First-principles data

Rb2Sn2O3 [R-3m] by r²SCAN -> theoretical least direct gap 1.37 eV
LiZnP [P63mc] by HSE06 -> theoretical least direct gap 2.04 eV
orthorhombic RbCa2InBr6 [Amm2, No. 38] by HSE06 -> theoretical least direct gap 4.45 eV
cubic Ra2MgUO6 [Fm-3m, No. 225] by HSE06 -> theoretical least direct gap 3.86 eV
hexagonal PbCuF3 [P63, No. 173] by HSE06 -> theoretical least direct gap 2.72 eV
rhombohedral thallium hexafluoroantimonate [R-3m, No. 166] by HSE06 -> theoretical least direct gap 6.40 eV, density 4.98 g/cm³, energy above competing phases -183 meV/atom
TlI-type tin monosulfide by HSE06 -> theoretical least direct gap 1.11 eV [lab value: SnS (orthorhombic layered, Pnma): smallest direct gap 1.33 eV (single crystal, 300 K, spectroscopic ellipsometry)]
defect chalcopyrite HgIn2Te4 [I-4] by PBE -> theoretical least direct gap 0.53 eV [lab value: band gap 0.86 eV]
trigonal Cs2MoF6 [P-3m1, No. 164] by PBE -> theoretical least direct gap 0.13 eV
rhombohedral Lu3CuSiS7 [R3, No. 146] by r2SCANh -> theoretical least direct gap 2.66 eV, density 5.19 g/cm³, energy above competing phases 96 meV/atom
RbSb [P212121] by HSE06 -> theoretical least direct gap 1.09 eV [lab value: band gap 0.88 eV]
tetragonal TlTa2O4F3 [I4/mcm, No. 140] by HSE06 -> theoretical least direct gap 4.11 eV
trigonal K2Bi2SnSe6 [P-31m, No. 162] by HSE06 -> theoretical least direct gap 1.67 eV
rhombohedral Cs2SrGe4 [R3, No. 146] by HSE06 -> theoretical least direct gap 1.94 eV, density 4.43 g/cm³
tetragonal CuAlSnSe4 [I-4, No. 82] by HSEsol -> theoretical least direct gap 1.32 eV, density 5.16 g/cm³, energy above competing phases 23 meV/atom
hexagonal TaVH2Se4 [P-6m2, No. 187] by r²SCAN -> theoretical least direct gap 1.76 eV
orthorhombic BaCuThPS2 [Cmcm, No. 63] by HSE06 -> theoretical least direct gap 1.31 eV, density 5.89 g/cm³
monoclinic KCu3Te2 [C2/m, No. 12] by HSE06 -> theoretical least direct gap 1.14 eV
Na2Pb2S3 [C2/c] by HSE06 -> theoretical least direct gap 1.96 eV
cubic PtSnTe [P213, No. 198] by HSE06 -> theoretical least direct gap 0.53 eV
La2NiRuO6 [R-3] by r2SCAN+U -> theoretical least direct gap 0.63 eV
tetragonal Au2MoO4 [I41/amd, No. 141] by PBE -> theoretical least direct gap 1.78 eV
monoclinic SbAs2Te3I3 [C2/m, No. 12] by HSE06 -> theoretical least direct gap 1.22 eV
rhombohedral Ba2CoNbO6 [R-3m, No. 166] by r²SCAN -> theoretical least direct gap 1.78 eV